Computed values

tetragonal Mg₄ZrAg₅ (P4/mmm) / PBEsol / atomic volume: 18 A^3/atom
triclinic Hf₂TaSe₃Te₃ (P1) / r2SCAN+D3(BJ) / atomic volume: 27 A^3/atom
CsCl-type BaTe / r2SCAN / atomic volume: 38 A^3/atom; vs experiment: BaTe (Fm-3m): volume = 42.62 Å³/atom (diffraction)
ZrHf2Se6 (P-31m) / SevenNet-0+D3(BJ) (machine-learned potential) / atomic volume: 24 A^3/atom
rhombohedral Nb₂NiAl₃ (R3̄m) / PBEsol / atomic volume: 15 A^3/atom
Ca2Ag3AuGe2S4Se4 (P2) / PET-MAD-S 1.6 (machine-learned potential) (remark: doubtful: it relaxed to a cell whose proportions differ from the given one's by over 8%) / atomic volume: 24 A^3/atom
triclinic Ni₂AlSiGe₂ (P1) / r2SCAN / atomic volume: 14 A^3/atom
orthorhombic Cs₂CaClI₃ (Immm) / r2SCAN / atomic volume: 47 A^3/atom
chalcopyrite AgGaSe2 (I-42d) / HSE06 / atomic volume: 25 A^3/atom; vs experiment: volume = 24.26 Å³/atom (diffraction)
trigonal Pt₂NiCuAl₆ (P3m1) / r2SCAN / atomic volume: 15 A^3/atom
PtAgO2 (C2/m) / MACE-MPA-0 (machine-learned potential) / atomic volume: 14 A^3/atom
Sr5S4Se (C2/m) / r2SCAN / atomic volume: 28 A^3/atom
monoclinic Li₁₀CuAgO₈ (C2/m) / PBEsol / atomic volume: 10 A^3/atom
monoclinic B₈P₂As₂Bi₃Sb (Pm) / PBEsol / atomic volume: 16 A^3/atom
orthorhombic In₃GaAl₂P₆ (C222) / PBEsol / atomic volume: 23 A^3/atom
rhombohedral CsBr₃ (R3̄m) / HSE06 / atomic volume: 40 A^3/atom
orthorhombic Sc₃RhCo₂Ge₃ (Amm2) / r2SCAN+rVV10 / atomic volume: 15 A^3/atom
tetragonal Nb₂Ru₃In (P4/mmm) / PET-OMAD-S (machine-learned potential) / atomic volume: 16 A^3/atom
WMoCrC3 (Amm2) / HSE06 / atomic volume: 10 A^3/atom
monoclinic TiWCo₂Si₄ (P2/m) / r2SCAN / atomic volume: 13 A^3/atom
tetragonal Hf₃Ni₂Zn (P4/mmm) / PET-OMat-S (machine-learned potential) / atomic volume: 17 A^3/atom
triclinic Ag₇Al₃ (P1̄) / EAM (force field) / atomic volume: 17 A^3/atom
monoclinic Hg₂Mg₃ZnSSe₅ (Cm) / PBEsol / atomic volume: 26 A^3/atom
cubic SnZn₃S₄ (P4̄3m) / HSE06 / atomic volume: 23 A^3/atom
orthorhombic V₆CrOs₅ (Immm) / r2SCAN+rVV10 / atomic volume: 13 A^3/atom
tetragonal Zr₂TiO₆ (P4₂/mnm) / SevenNet-l3i5+D3(BJ) (machine-learned potential) / atomic volume: 12 A^3/atom
Cd2Zn3Hg3S6Se2 (P1) / Stillinger-Weber (force field) / atomic volume: 24 A^3/atom
orthorhombic V₃B₄ (Immm) / r2SCAN / atomic volume: 8 A^3/atom; vs experiment: volume = 8.52 Å³/atom (diffraction)
orthorhombic Mg₄Cd₅HgTe₁₀ (C222) / r2SCAN / atomic volume: 35 A^3/atom
orthorhombic YMoN₃ (Ama2) / PET-OMAD-S (machine-learned potential) / atomic volume: 14 A^3/atom
YNbSe4 (I41/a) / r2SCAN / atomic volume: 26 A^3/atom
tetragonal Mg₅CdLa₈Ge₂ (I4/mmm) / PBEsol / atomic volume: 28 A^3/atom